When Al<sub>Zn</sub> in Fe-Ir-Zn compound FeIr<sub>2</sub>Zn (space group P4/mmm) (1 in 8) is calculated with PBEsol+DMFT, the largest persistent d-electron local moment in the paramagnet is 1.488 Bohr magnetons and the instantaneous d-shell moment (maximum over sites) is 2.228 Bohr magnetons.
When a (100)-oriented surface of PuOs<sub>2</sub>Si<sub>2</sub> (plutonium osmium silicide) (space group I4/mmm) (4.1 Å film) is calculated with PBEsol, the density of states N(E) averaged over approximately E<sub>F</sub> ± 0.2 eV is 1.903 states/eV per atom and the spin polarization P close to the Fermi level is 57.33 %.
We ran r2SCAN on Sb<sub>Se</sub> in Au<sub>3</sub>VSe<sub>4</sub> (gold vanadium selenide) (space group P-43m) (1 in 16) and found that its unit-cell parameter a is 6.030 Å, its mean distance between the dopant and its 4 nearest neighbours is 2.661 Å and its relative change in volume per atom is 0.829 %.
When a (100)-oriented surface of Zn<sub>2</sub>Cr<sub>3</sub>O<sub>8</sub> (zinc chromium oxide) (space group C2/m) (14.2 Å film) is calculated with r2SCAN, the surface formation energy is 0.6 J/m^2.
When a (11-20)-oriented surface of Ti<sub>2</sub>NbMoC<sub>4</sub> (titanium niobium molybdenum carbide) (space group R-3m) (7.7 Å film) is calculated with r2SCAN+SOC, the E<sub>vac</sub> − E<sub>F</sub> is 3.8 eV.
We ran optB88-vdW on Vac<sub>Ir</sub><sup>×</sup> (next to 8 Ir and 4 Rh) in Ir-Rh compound Ir<sub>3</sub>Rh<sub>2</sub> (space group I4/mmm) (25-atom cell) and found that its density of states N(E) averaged over approximately E<sub>F</sub> ± 0.4 eV is 1.128 states/eV per atom.
When the (101) surface of Zr4NiGa (space group P4/mcc) (4.1 Å film) is calculated with r2SCAN, the mean nearest-neighbor separation is 2.625 Å, the film thickness (nucleus to nucleus) is 2.516 Å and the min. internuclear distance is 2.382 Å.
When Hf2TiV2S10 (space group P-3m1) is calculated with HSE06, the density of states N(E) averaged over approximately E<sub>F</sub> ± 0.4 eV is 0.044 states/eV per atom, the spin polarization P close to the Fermi level is 45.62 % and the largest local spin magnetic moment μ<sub>spin</sub> is 1.164 Bohr magnetons.
When a (001)-oriented surface of Ta-W compound Ta<sub>2</sub>W (space group I4/mmm) (4.9 Å film) is calculated with r2SCAN, the mean nearest-neighbor separation is 2.693 Å, the film thickness (nucleus to nucleus) is 2.823 Å and the min. internuclear distance is 2.693 Å.
When the (11-20) surface of BaCaAs2 (space group P-6m2) (9.4 Å film) is calculated with HISS+SOC, the valence band maximum below the vacuum level is 2.9 eV.
We ran r2SCAN+rVV10 on the ordered Hg<sub>0.75</sub>Zn<sub>0.25</sub>Se<sub>0.5</sub>Te<sub>0.5</sub> (11-20) surface (space group R3m) (11.0 Å film) (remark: doubtful: it includes the strain energy of another functional's geometry) and found that its surface formation energy is 0.2 J/m^2.
We ran OFR2 on Vac<sub>Zr</sub><sup>×</sup> in ScZrSi (scandium zirconium silicide) (space group P-62m) (27-atom cell) and found that its density of states N(E) averaged over approximately E<sub>F</sub> ± 0.4 eV is 0.956 states/eV per atom.
We ran PBEsol on the Ti-Nb-Co compound Ti<sub>3</sub>Nb<sub>3</sub>Co<sub>7</sub> (space group R3m) and found that its density of states N(E) averaged over approximately E<sub>F</sub> ± 0.4 eV is 1.226 states/eV per atom, its spin polarization P close to the Fermi level is -8.29 % and its largest local spin magnetic moment μ<sub>spin</sub> is 0.860 Bohr magnetons.
We ran r2SCAN on Si<sub>In</sub> in ordered In<sub>0.5</sub>Al<sub>0.5</sub>B<sub>2</sub>N<sub>3</sub> (space group P3m1) (1 in 4) and found that its total magnetization of the cell is 1 Bohr magnetons and its largest local spin magnetic moment μ<sub>spin</sub> is 0.243 Bohr magnetons.
We ran HSE06 on the strontium selenite (100) surface (space group P2<sub>1</sub>/m) (12.6 Å film) (remark: doubtful: it includes the strain energy of another functional's geometry) and found that its surface formation energy is 0.6 J/m^2.
When I<sub>i</sub><sup>×</sup> in potassium dichloroiodate (space group R-3m) (28-atom cell, from the pure elements) is calculated with HSE06, the ΔE<sub>f</sub> is 0.9 eV.
We ran PBEsol on a (100)-oriented surface of Fe-Co-Pt compound FeCoPt (space group I4mm) (5.3 Å film) and found that its density of states N(E) averaged over approximately E<sub>F</sub> ± 0.2 eV is 0.891 states/eV per atom, its spin polarization P close to the Fermi level is -60.75 % and its largest local spin magnetic moment μ<sub>spin</sub> is 2.942 Bohr magnetons.
In experiments on K3FeO2 (P41212), a = 6.042, c = 14.027 Å (X-ray powder diffraction). When K<sub>3</sub>FeO<sub>2</sub> (potassium iron oxide) (space group P4<sub>1</sub>2<sub>1</sub>2) is calculated with PBEsol, the unit-cell parameter a is 6.045 Å and the lattice constant c is 14.30 Å.
We ran PBEsol on SrCaMg6 (space group P4/mmm) and found that its density of states N(E) averaged over approximately E<sub>F</sub> ± 0.4 eV is 0.587 states/eV per atom.
When Vac<sub>Cd</sub><sup>×</sup> (site 1 of 2) in ordered Mg<sub>0.5</sub>Cd<sub>0.5</sub>S (space group R3m) (32-atom cell) is calculated with r2SCAN, the calculated maximum gap around the Fermi energy is 2.068 eV and the calculated occupied-unoccupied gap is 0.000 eV.
When Ca<sub>Sr</sub> (9-fold site) in Sr<sub>3</sub>Cu<sub>2</sub>O<sub>7</sub> (strontium copper oxide) (space group I4/mmm) (1 in 12) is calculated with PBEsol, the substitution energy E<sub>sub</sub> is 0.0 eV.
We ran HSE06 on a (010)-oriented surface of Au-Al compound AuAl (space group Pnma) (3.5 Å film) (remark: doubtful: it includes the strain energy of another functional's geometry) and found that its surface formation energy is 1.1 J/m^2.
When N<sub>O</sub> (site 2 of 5) in La<sub>2</sub>BiO<sub>5</sub> (lanthanum bismuth oxide) (space group C2) (1 in 20) is calculated with HSE06, the unit-cell parameter a is 5.669 Å, the cell length b is 17.09 Å, the lattice constant c is 5.590 Å, the mean distance between the dopant and its 4 nearest neighbours is 2.433 Å and the relative change in volume per atom is 0.598 %.
When a slab cut parallel to the (0001) plane of Ag-Ga compound Ag<sub>3</sub>Ga<sub>2</sub> (about 11 Å thick, with In for the outermost Ga) is calculated with HSE06, the calculated bandgap is 0.0 eV.